Computed values

At the PET-OMat-S (machine-learned potential) level, hcp Ru shows an elastic tensor component C44 of 155.5 GPa, a νH of 0.250, an isotropic aggregate VP of 6.598 km s⁻¹, a shear sound speed (polycrystalline) of 3.810 km s⁻¹ and a θD from elastic constants of 525.4 K. In experiments on Ru (P63/mmc), the C44 is 181 GPa, the Poisson's ratio is 0.25 (hcp), the longitudinal speed of sound is 6530 m/s (hcp, 293 K), the transverse speed of sound is 3668 m/s (polycrystal, 293 K) and the Debye temperature is 600 K (0 K).
At the r²SCAN level, Ag (Fm-3m) shows an elastic tensor component C44 of 44.95 GPa, a νH of 0.370, an isotropic aggregate VP of 3.711 km s⁻¹, a shear sound speed (polycrystalline) of 1.684 km s⁻¹ and a θD from elastic constants of 218.6 K. Measurements on it find a C44 of 46.12 GPa (single crystal, 293 K, adiabatic), a Poisson's ratio of 0.354 (from Voigt-averaged single-crystal constants), a longitudinal speed of sound of 3.65 km/s (isotropic), a transverse speed of sound of 1.61 km/s (polycrystal, 295 K) and a Debye temperature of 220 K (fcc).
At the DFT-LDA level, KAg2BN2 (I4/mmm) shows an elastic tensor component C44 of 2.11 GPa.
According to MACE-MPA-0+D3(BJ) (machine-learned potential), Sc2ZnSnO6 (P-6m2) has an elastic tensor component C44 of 61.44 GPa.